First-principles data

crystal; symmetry; case; observed; theory; remark; result
LiCu2S2; I-42d; -; -; DFT (r2SCAN); -; "reflectance difference between polarizations at 633 nm 0 points; mean interband contribution to Im ε between 800 and 2500 nm 2.9; mean absorption cross section per unit volume of a small sphere in water at wavelengths from 700 to 1350 nm 39.3 μm² per μm³; mean absorption cross section per unit volume of a small sphere in water at wavelengths from 400 to 700 nm 6.3 μm² per μm³"
Hf3ZrC4; Pm-3m; spin-orbit: if heavy; -; the Boltzmann equation for a metal (r2SCAN, scaled by Ziman's formula, with PBEsol's spin-orbit correction); -; electrical resistivity due to phonon scattering at 77 K in the Ziman approximation, using r2SCAN with any correction for spin-orbit interaction 1.14 uOhm cm
Be2B3C2N7; Cm; (001) surface; -; r2SCAN+rVV10; -; γ_surf 0.21 J/m2
Ti7SiO16; R-3; -; -; r2SCANh; -; cell volume per atom 9.2 A^3/atom
Ca3AlO; Pm-3m; -; -; DFT (r2SCAN); the magnetic order is undecided; magnetic moment per atom 0.10 μB per atom
ZrV; Pm-3m; -; -; DFT (r2SCAN); -; cell volume per atom 19.6 A^3/atom
ZnThN2; Pnma; -; -; hybrid DFT (HSE06); -; cell volume per atom 15.1 A^3/atom
Hf2InC; R-3m; -; -; DFT (r2SCAN); -; magnetic moment per atom 0.00 μB per atom
KMg2BiSe; P2/m; (11-1) surface; -; r2SCAN+rVV10; -; γ_surf 0.38 J/m2
Rb2Au5In8; P-3m1; -; -; DFT (PBEsol); -; 300 K resistivity of 8-nm-wide square nanowires calculated with spin-orbit interaction 37.1 uOhm cm
scheelite-type PbWO4; I41/a; -; band gap 4.7 eV (thermoluminescence and photocurrent), band gap 3.9 eV (scheelite); hybrid DFT (HSE06); -; "calculated minimum direct band gap 4.54 eV; calculated energy gap including spin-orbit interaction 4.16 eV"
SC16 GaAs; -; -; GaAs (F-43m): volume 22.59 Å³/atom (diffraction); r2SCAN+rVV10; -; cell volume per atom 20.8 A^3/atom
Sr6GeN2Se; Pmn21; (010) surface; -; DFT (r2SCAN); -; valence band maximum below the vacuum level 1.90 eV
NiPd4O5; Ama2; temperature: 300; -; r2SCAN+U; -; "four-phonon scattering fraction for heat-carrying modes at 300 K from the Boltzmann transport equation with r2SCAN+U 15.7 %; Λ50 (r2SCAN+U phonon BTE, 300 K) 132.1 nm; r2SCAN+U isotope effect P = κ_pure/κ_nat − 1 on the lattice thermal conductivity at 300 K 8.6 %"
Sc17Ti18N36; C2/m; -; -; DFT (r2SCAN); -; E_f -2.04 eV per atom
Mg3CdSb4; P21; -; -; r2SCAN+rVV10; -; bulk elastic modulus 44 GPa